When moissanite-6H (carborundum) is calculated with PET-OMat-S (machine-learned potential), the Voigt–Reuss–Hill shear modulus is 184.6 GPa, the isotropic Young's modulus in the Voigt–Reuss–Hill (VRH) scheme is 429.3 GPa, the stiffness matrix element C11 is 480.5 GPa, the stiffness matrix element C12 is 105.2 GPa, the stiffness matrix element C13 is 51.50 GPa and the stiffness matrix element C33 is 531.5 GPa. As measured, it has a shear modulus of 183 GPa (α (mainly 6H), ceramic, pressureless sintered with B, residual graphite, density 3.163 g/cm3, ultrasonic wave speeds), a Young's modulus of 470 GPa (6H, single crystal, 298 K, indentation on basal plane; platelets with minor 4H, indentation elastic recovery), a C11 of 501 GPa (6-layer polytype, single crystal, 300 K), a C12 of 92 GPa (6H, single crystal, 298 K, mixed polytype specimen, predominantly 6H), a C13 of 52 GPa (6H) and a C33 of 565 GPa (6H, single crystal).